{"formula": "triclinic CdGa2Se2Te2", "sg": "P1", "xc": "DFT-HSE06", "calculated maximum gap around the Fermi energy [eV]": 2.017, "calculated gap between the highest occupied and lowest unoccupied levels [eV]": 2.017}
{"formula": "tetradymite-type Sb2SeTe2", "sg": "R-3m", "xc": "M06-SX", "calculated maximum gap around the Fermi energy [eV]": 0.326, "calculated gap between the highest occupied and lowest unoccupied levels [eV]": 0.326, "measured": "band gap 0.34 eV (296 K, optical transmission)"}
{"formula": "AlSb", "case": "germanium on the aluminum site (GeAl), 1 in 27", "xc": "DD-r2SCANH", "remark": "doubtful: the k-mesh, or the interpolation on it, may be too coarse", "calculated maximum gap around the Fermi energy [eV]": 0.462, "net spin magnetisation per cell [Bohr magnetons]": 1, "max. atomic spin moment ms [Bohr magnetons]": 0.128, "measured": "undoped AlSb (F-43m): band gap 1.62 eV (300 K)"}
{"formula": "monoclinic Zr2TiGeO8", "sg": "P2", "case": "silicon on the germanium site (SiGe), 1 in 4", "xc": "DFT-HSE06", "calculated maximum gap around the Fermi energy [eV]": 4.532, "calculated gap between the highest occupied and lowest unoccupied levels [eV]": 4.532}
{"formula": "RbKPdC2", "sg": "P3m1", "xc": "DSH", "calculated maximum gap around the Fermi energy [eV]": 3.203, "calculated gap between the highest occupied and lowest unoccupied levels [eV]": 3.203}
{"formula": "monoclinic Ga2SeS", "sg": "Cm", "case": "neutral selenium vacancy (VSe) (site 3 of 3), 36-atom cell", "xc": "HLE16", "calculated maximum gap around the Fermi energy [eV]": 1.258, "calculated gap between the highest occupied and lowest unoccupied levels [eV]": 1.258}
{"formula": "rhombohedral MgCN2", "sg": "R-3m", "case": "gallium on the magnesium site (GaMg), 6.25% Ga", "xc": "HLE17", "calculated maximum gap around the Fermi energy [eV]": 2.420, "calculated gap between the highest occupied and lowest unoccupied levels [eV]": 0.562}
{"formula": "orthorhombic Mg2ZnO3", "sg": "Cmmm", "xc": "DD-RSH-CAM", "calculated maximum gap around the Fermi energy [eV]": 6.093, "calculated gap between the highest occupied and lowest unoccupied levels [eV]": 6.093}
{"formula": "Ca2MgAsSb", "sg": "Cmc21", "case": "Sc substituting for Ca (9-fold site), 1 in 12", "xc": "MS-PBEl", "calculated maximum gap around the Fermi energy [eV]": 1.139, "calculated gap between the highest occupied and lowest unoccupied levels [eV]": 0.000}
{"formula": "monoclinic La4CoCl5", "sg": "C2/m", "case": "neutral chlorine vacancy (VCl) (site 1 of 3), 30-atom cell", "xc": "DFT-HSE06", "calculated maximum gap around the Fermi energy [eV]": 0.453, "calculated gap between the highest occupied and lowest unoccupied levels [eV]": 0.000}
{"formula": "monoclinic HgPb2Br4", "sg": "C2/m", "case": "neutral antisite bromine on the mercury sublattice (BrHg), 35-atom cell", "xc": "DFT-HSE06", "calculated maximum gap around the Fermi energy [eV]": 2.534, "calculated gap between the highest occupied and lowest unoccupied levels [eV]": 0.000}
{"formula": "MgCd2ZnTe4", "sg": "Pmm2", "xc": "r2SCAN+rVV10", "calculated maximum gap around the Fermi energy [eV]": 1.699, "calculated gap between the highest occupied and lowest unoccupied levels [eV]": 1.699}
{"formula": "Sr2CrTaO6", "sg": "I4/m", "xc": "DFT-HSE06", "remark": "not the ground state", "calculated maximum gap around the Fermi energy [eV]": 3.744, "calculated gap between the highest occupied and lowest unoccupied levels [eV]": 3.744, "max. atomic spin moment ms [Bohr magnetons]": 2.562}
{"formula": "chalcopyrite CuAlTe2", "xc": "DFT-PBEsol", "calculated maximum gap around the Fermi energy [eV]": 1.126, "calculated gap between the highest occupied and lowest unoccupied levels [eV]": 1.126, "measured": "band gap 2.06 eV"}
{"formula": "orthorhombic BaSi2", "sg": "Pnma", "xc": "DFT-HSE06", "calculated maximum gap around the Fermi energy [eV]": 1.258, "calculated gap between the highest occupied and lowest unoccupied levels [eV]": 1.258, "measured": "band gap 1.3 eV (orthorhombic, BaSi2 type, 300 K, indirect; one of two listed values)"}
{"formula": "trigonal MgHgZnSe3", "sg": "P3m1", "case": "neutral fluorine at an interstitial site (F_i), 24-atom cell", "xc": "WC", "calculated maximum gap around the Fermi energy [eV]": 0.503, "calculated gap between the highest occupied and lowest unoccupied levels [eV]": 0.000}
{"formula": "orthorhombic CaY2O4", "sg": "Cmcm", "xc": "DFT-PBEsol", "calculated maximum gap around the Fermi energy [eV]": 3.104, "calculated gap between the highest occupied and lowest unoccupied levels [eV]": 3.104}
{"formula": "orthorhombic In3AlP2As2", "sg": "Cmm2", "xc": "DFT-PBEsol", "calculated maximum gap around the Fermi energy [eV]": 0.623, "calculated gap between the highest occupied and lowest unoccupied levels [eV]": 0.623}
{"formula": "orthorhombic RbKAu2S2", "sg": "Amm2", "case": "silver on the gold site (AgAu), 25% Ag", "xc": "M11", "calculated maximum gap around the Fermi energy [eV]": 7.471, "calculated gap between the highest occupied and lowest unoccupied levels [eV]": 7.471}
{"formula": "monoclinic KPO2H2", "sg": "C2/c", "case": "silicon on the phosphorus site (SiP), 1 in 4", "xc": "DFT-HSE06", "calculated maximum gap around the Fermi energy [eV]": 5.205, "calculated gap between the highest occupied and lowest unoccupied levels [eV]": 1.475, "net spin magnetisation per cell [Bohr magnetons]": 1, "max. atomic spin moment ms [Bohr magnetons]": 0.232}
{"formula": "zircon GdVO4", "xc": "DFT-HSE06", "calculated maximum gap around the Fermi energy [eV]": 4.550, "calculated gap between the highest occupied and lowest unoccupied levels [eV]": 4.550, "max. atomic spin moment ms [Bohr magnetons]": 6.949}
{"formula": "cubic ZnO2", "sg": "Pa-3", "case": "rhenium on the zinc site (ReZn), 1 in 8", "xc": "DFT-HSE06", "remark": "doubtful", "calculated maximum gap around the Fermi energy [eV]": 0.760, "measured": "ZnO2 (Pa-3): band gap 4.5 eV (nanostructure, optical measurement)"}
{"formula": "orthorhombic Ag2SnSiTe4", "sg": "Fmm2", "case": "neutral antisite silver on the tin sublattice (AgSn), 32-atom cell", "xc": "DFT-HSE06", "calculated maximum gap around the Fermi energy [eV]": 0.976, "calculated gap between the highest occupied and lowest unoccupied levels [eV]": 0.000}
{"formula": "fergusonite LuNbO4", "sg": "C2/c", "case": "selenium on the oxygen site (SeO) (3-fold site), 1 in 16", "xc": "HISS", "calculated maximum gap around the Fermi energy [eV]": 3.998, "calculated gap between the highest occupied and lowest unoccupied levels [eV]": 3.998}